Simulation summary

CuBaSeF (space group P4/nmm)
functional: vdW-DF3-opt2
formation enthalpy: -2.1 eV atom⁻¹

chalcopyrite CdSiAs2 (space group I-42d)
functional: optB86b-vdW
formation enthalpy: -0.1 eV atom⁻¹
lab value: formation enthalpy = -74.5 kJ/mol

cubic Laves phase V2Hf
functional: vdW-DF3-opt2
formation enthalpy: 0.0 eV atom⁻¹

green phase CuDy2BaO5
functional: DFT (LDA)
formation enthalpy: -3.1 eV atom⁻¹

GaCd2AgS4 (space group Pmn2_1)
functional: RPBE
formation enthalpy: -0.6 eV atom⁻¹

antifluorite Na2S (space group Fm-3m)
functional: DFT-r2SCAN
formation enthalpy: -1.3 eV atom⁻¹
lab value: formation enthalpy = -364.8 kJ/mol (298 K)

sulvanite-type NbCu3S4
functional: revPBE+D3
formation enthalpy: -0.5 eV atom⁻¹

geversite (PtSb2)
functional: r2SCAN, corrected for spin-orbit coupling
formation enthalpy: -0.5 eV atom⁻¹
lab value: formation enthalpy = -161 kJ/mol (at 298 K, by direct synthesis calorimetry)

alunite (KAl3S2O14H6)
functional: r2SCAN+D4
formation enthalpy: -2.0 eV atom⁻¹
lab value: formation enthalpy = -5169.7 kJ/mol (298.15 K)

Ni13Nd3B2 (space group P6/mmm)
functional: revPBE+D3
formation enthalpy: -0.4 eV atom⁻¹

Co3Lu (space group R-3m)
functional: r2SCANh
formation enthalpy: -0.1 eV atom⁻¹

CeTe3 (space group Cmcm)
functional: r2SCAN+D3
formation enthalpy: -1.2 eV atom⁻¹

α-Ta2C (space group P-3m1)
functional: HSEsol
formation enthalpy: -0.8 eV atom⁻¹
lab value: formation enthalpy = -51 kcal/mol, or -0.737 eV/atom (298 K)

B2 RhSc
functional: vdW-DF3-opt2
formation enthalpy: -1.0 eV atom⁻¹
lab value: formation enthalpy = -189 kJ/mol, or -0.979 eV/atom

NaB15 (space group Imma)
functional: DFT-PBE
formation enthalpy: -0.1 eV atom⁻¹

InO3H3 (space group R-3)
functional: rev-vdW-DF2
formation enthalpy: -1.3 eV atom⁻¹
lab value: InO3H3 (Im-3): formation enthalpy = -895 kJ/mol, or -1.33 eV/atom (298 K)